Simulation summary

## Y2Co15Ni2 (R-3m)
r2SCAN meta-GGA results
mean atomic volume: 12.6 A^3/atom

## Zn5Cu7Ba (No. 44)
r2SCAN meta-GGA results
mean atomic volume: 15.2 A^3/atom

## La4RhPt (P21/m)
r2SCAN meta-GGA results
mean atomic volume: 29.8 A^3/atom

## Pd9CrHf2 (No. 123)
r2SCAN meta-GGA results
mean atomic volume: 15.5 A^3/atom

## TlNaRb2F6 (No. 12)
r2SCAN meta-GGA results
mean atomic volume: 17.0 A^3/atom

## Nb2LaSrO8 (No. 82)
r2SCAN meta-GGA results
mean atomic volume: 14.3 A^3/atom

## Rh6Mo3V (No. 11)
r2SCAN meta-GGA results
mean atomic volume: 14.1 A^3/atom

## Zn2Rh3Np (No. 164)
r2SCAN meta-GGA results
mean atomic volume: 15.4 A^3/atom

## RhRb2Cs2O4 (No. 12)
r2SCAN meta-GGA results
mean atomic volume: 23.0 A^3/atom

## AgCoCaGe (No. 129)
r2SCAN meta-GGA results
mean atomic volume: 19.4 A^3/atom

## MgMo2O2(PO4)2 (P-1)
r2SCAN+U results
mean atomic volume: 12.0 A^3/atom

## C11H8Fe2O7Te2 (No. 2)
r2SCAN+rVV10 results
mean atomic volume: 12.7 A^3/atom

## InCuMg2 (No. 194)
r2SCAN meta-GGA results
mean atomic volume: 19.1 A^3/atom

## CoRhTe4 (P2/m)
r2SCAN+rVV10 results
mean atomic volume: 23.3 A^3/atom

## PaCsS3 (No. 221)
r2SCAN+rVV10 results
mean atomic volume: 29.2 A^3/atom

## Ti2Sc (No. 63)
r2SCAN meta-GGA results
mean atomic volume: 19.8 A^3/atom

## AlZnLaCa (No. 216)
r2SCAN meta-GGA results
mean atomic volume: 26.4 A^3/atom

## Sc2Mg3Cu2 (Cmmm)
r2SCAN meta-GGA results
mean atomic volume: 19.7 A^3/atom

## ZnRhSr (No. 129)
r2SCAN meta-GGA results
mean atomic volume: 23.6 A^3/atom

## Sn6Nb6Sr (No. 191)
r2SCAN meta-GGA results
mean atomic volume: 21.9 A^3/atom

## Eu2Re6S11 (R-3c)
r2SCAN meta-GGA results
mean atomic volume: 19.7 A^3/atom
experimental value: volume = 19.55 Å³/atom (diffraction)

## AlGa5Y (No. 123)
r2SCAN meta-GGA results
mean atomic volume: 19.4 A^3/atom

## AcKPo2 (No. 166)
r2SCAN+rVV10 results
mean atomic volume: 43.1 A^3/atom

## C8H22I6N2Pb (No. 14)
r2SCAN+rVV10 results
mean atomic volume: 14.4 A^3/atom
experimental value: volume = 14.68 Å³/atom (173 K, diffraction)